Computed values

[PBEsol] BiSb3Te6 [P21/m]: minimum atomic pair distance r_min = 2.848 Å
[optB88-vdW] CdZn7S8 [Pm]: computed largest energy gap near the Fermi level = 1.843 eV, computed energy gap between occupied and unoccupied states = 1.843 eV
[PBEsol] Fe2GaSi [P4/mmm], In at the Si position (In(Si)), substituted fraction x = 1/8 (remark: doubtful): total spin magnetic moment of the cell = 2.651 Bohr magnetons
[Stillinger-Weber (force field)] Zn3STeSe [Cc]: mean atomic volume = 23.7 Å^3/atom
[SevenNet-0 (machine-learned potential)] Ca2IrSi [R3m], neutral Ir monovacancy (V(Ir)), 28-atom host supercell, chemical potentials taken from the elemental phases: E_form = 2.20 eV
[HSE06] (110)-oriented WPt2Ni2 surface [C2/m], film 9.5 angstroms in thickness (remark: doubtful: it includes the strain energy of another functional's geometry): surface energy σ = 2.71 J/m^2
[PBEsol] Pt5NiGe3 [Amm2]: lowest optical-branch frequency at the BZ center (negative for an imaginary mode) = 52.84 cm^-1
[PBEsol] Sr2TaNbN2O4 [I4]: longitudinal wave velocity of the polycrystalline aggregate = 6.281 km s⁻¹, transverse wave speed cT in a polycrystalline solid = 3.744 km s⁻¹, Debye characteristic temperature from elastic data = 524.3 K
[OFR2] (101)-oriented LaTiSb2 surface [P4/nmm], film 11.9 angstroms in thickness (remark: doubtful: it includes the strain energy of another functional's geometry): surface energy σ = 1.03 J/m^2
[MS1] HfTiGaC [P-3m1]: density of electronic states g(E) within roughly 0.4 eV on either side of the Fermi level = 0.345 states/eV per atom
[PET-MAD-S 1.6 (machine-learned potential)] Mg4CdHg5Te10 [C2]: transverse wave speed cT in a polycrystalline solid = 1.340 km s⁻¹, Debye characteristic temperature from elastic data = 137.9 K
[HSE06] Sr3GeO5 [P-43m], neutral O interstitial (O(i)), 36-atom host supercell, chemical potentials taken from the elemental phases: E_form = -0.15 eV
[BLYP] TiPd2Zn3 [P4mm]: density of electronic states g(E) within roughly 0.4 eV on either side of the Fermi level = 0.579 states/eV per atom, spin polarisation in the vicinity of the Fermi level = 2.80 %, largest local spin magnetic moment μ_spin = 0.364 Bohr magnetons
[SevenNet-0 (machine-learned potential)] Sr3PdP4 [Immm]: compression modulus = 57 GPa
[PBEsol] Sc2ZrIr9 [P4/mmm], neutral Ir monovacancy (V(Ir)) (site 3 of 4), cell size N_atoms = 24: density of electronic states g(E) within roughly 0.4 eV on either side of the Fermi level = 0.878 states/eV per atom
[GW (G0W0@r2SCAN)] wurtz-stannite AgCd2GaS4, C at the S position (C(S)) (site 1 of 3), substituted fraction x = 1/16 (remark: doubtful): computed largest energy gap near the Fermi level = 0.896 eV; vs lab value: undoped AgCd2GaS4 (Pmn21): band gap = 2.15 eV (300 K)
[PET-OMat-S (machine-learned potential)] Ga5AlP5Sb [Pmm2], neutral Ga monovacancy (V(Ga)) (site 2 of 5), 24-atom host supercell, chemical potentials taken from the elemental phases: E_form = 3.97 eV
[r2SCAN+D3(BJ)+SOC] Ta2W2S7Te [P3m1], neutral S monovacancy (V(S)) (site 5 of 7), 36-atom host supercell, chemical potentials taken from the elemental phases: E_form = 3.11 eV
[TASK] Mo4AsP7 [P1]: density of electronic states g(E) within roughly 0.4 eV on either side of the Fermi level = 0.153 states/eV per atom
[rVV10] GeAs2Te4 [R-3m], W substituting for Ge, 1 in 4 (remark: doubtful: the moment doesn't fit the electron count, so bands are partly filled on this k-mesh): total spin magnetic moment of the cell = 2.521 Bohr magnetons, largest local spin magnetic moment μ_spin = 1.716 Bohr magnetons
[HSE06] Fr3Cu3As2 [R-3m], Ge substituting for As, 1 in 8: energy of substitution = 1.90 eV
[PBEsol] BaSrAg2Te2F2 [P4mm], S at the F position (S(F)), substituted fraction x = 1/8: energy of substitution = 4.57 eV
[r²SCAN] BaAu2Sn2 [P4/nmm], (100) surface, 4.8 Å film: surface energy σ = 0.60 J/m^2
[r²SCAN] Nb8Ge [Fmmm], neutral Ge-on-Nb antisite (next to 2 Ge and 12 Nb), 36-atom cell, Ge-rich: E_form = -1.07 eV
[TM] NiAuSn6 [R-3], (10-10) surface, 9.2 Å film (remark: doubtful: it includes the strain energy of another functional's geometry): surface energy σ = 0.60 J/m^2
[MACE-MPA-0 (machine-learned potential)] (110)-oriented TiTaNbRh surface [F-43m], film 6.7 angstroms in thickness: surface energy σ = 2.18 J/m^2
[PBEsol] InAl7P2As6 [Pm], Ga substituting for Al (site 6 of 7), 1 in 14: energy of substitution = 0.27 eV
[r²SCAN] Ba2TiRuO6 [Fm-3m] (remark: doubtful: two programs disagree under PBEsol): total magnetic moment per atom = 0.20 Bohr magnetons per atom
[r2SCAN+SOC] Sr2Pt3AuAs4 [P-4m2], neutral antisite Sr on the Pt sublattice (Sr(Pt)) (4-fold site), 40-atom host supercell, chemical potentials taken from the elemental phases (remark: doubtful: it includes the strain energy of another functional's geometry): E_form = -0.58 eV
[BLYP] ZnSiO3 [Ibam]: computed largest energy gap near the Fermi level = 3.579 eV, computed energy gap between occupied and unoccupied states = 3.579 eV
[SevenNet-l3i5+D3(BJ) (machine-learned potential)] BaP2O4H4 [Ccce], Cl at the O position (Cl(O)), substituted fraction x = 1/16: energy of substitution = 2.19 eV
[mBEEF] NiAs-type SnCu [P63/mmc], vanadium at the Sn position, substituted fraction x = 1/16 (remark: doubtful: it includes the strain energy of another functional's geometry): energy of substitution = 1.23 eV